DFT results

According to DFT (PBEsol), PdNi7Ge4 (P-3m1, No. 164) has a mean atomic volume of 11.8 A^3/atom.
According to r2SCAN meta-GGA, trirutile-type MgBi2O6 (uniaxial [110] strain of +1.5%) has a mean atomic volume of 12.9 A^3/atom.
According to vdW-DF-C09, Li8Ge (I4/mmm, No. 139) has a mean atomic volume of 17.7 A^3/atom.
According to r2SCAN meta-GGA, Ta3MoSi2 (Fmm2) has a mean atomic volume of 15.7 A^3/atom.
At the HSE06 hybrid DFT level, FrAgSnCl2F4 (C2, No. 5) (under biaxial strain of +1.6% in the (001) plane) shows a mean atomic volume of 27.1 A^3/atom.
At the r2SCAN+D3(BJ) level, Na2H16SO12 (P-1, No. 2) (remark: doubtful: the cell isn't fully relaxed) shows a mean atomic volume of 8.3 A^3/atom. Measurements on it find a volume of 8.45 Å³/atom (293 K, diffraction).
At the r2SCAN meta-GGA level, Ca3MgZn2N2As2 (Pm, No. 6) shows a mean atomic volume of 18.6 A^3/atom.
According to r2SCAN+D3(BJ), Ga2Al4P5As (P3m1) (-3% biaxial strain in the (0001) plane) has a mean atomic volume of 19.8 A^3/atom.
According to r2SCAN+rVV10, C15 TaCo2 (Fd-3m, No. 227) has a mean atomic volume of 12.7 A^3/atom. Experiment gives it a volume of 12.59 Å³/atom (diffraction).
According to r2SCAN meta-GGA, Hf3IrAu2Al3 (P-62m, No. 189) (at 4 gigapascals) has a mean atomic volume of 17.3 A^3/atom.
At the r2SCAN meta-GGA level, Cu3In2Bi (Amm2, No. 38) shows a mean atomic volume of 19.7 A^3/atom.
At the r2SCAN meta-GGA level, LaNi2GeSb (P4/nmm, No. 129) shows a mean atomic volume of 18.6 A^3/atom.